* Ge7Si3 [I-4m2], Va_Ge^× (site 3 of 4), simulation box of 50 atoms: HSE06 calculated highest occupied to lowest unoccupied eigenvalue gap 0.000 eV
* Ca-Sc-Pt compound CaSc2Pt3 [P4/mmm]: r2SCAN+SOC (remark: doubtful: it includes the strain energy of another functional's geometry) formation enthalpy -1.19 eV per atom
* M'-YTaO4: GW (G0W0 from r2SCAN) calculated E_gap 5.95 eV [expt.: optical gap = 5.1 eV (at an unstated temperature, from absorption and luminescence, on a powder)]
* ZrSHCl [R3m], Cl_i^×, simulation box of 28 atoms: HSE06+D3(BJ) calculated largest energy gap near the Fermi level 2.759 eV, calculated highest occupied to lowest unoccupied eigenvalue gap 0.000 eV
* Ga5Al3Se4S4 [P3m1], P_S (site 1 of 4), on 1 of 12 sublattice sites: PET-OMat-S+D3(BJ) (machine-learned potential) substitutional energy 1.92 eV
* Au-Zn-Ga compound AuZn4Ga [P4/mmm], Si_Ga, on 1 of 4 sublattice sites: WC (remark: doubtful) substitutional energy 0.58 eV
* platinum tin sulfide (PtSnS) [Pca21], Sn_Pt^×, 24-site supercell, all Δμ = 0 relative to the elemental phases: PET-OMat-S (machine-learned potential) formation enthalpy 2.06 eV
* Li3Tl2Br5 [C2/m], (010) surface, 6.3 Å film: HISS calculated E_gap 4.43 eV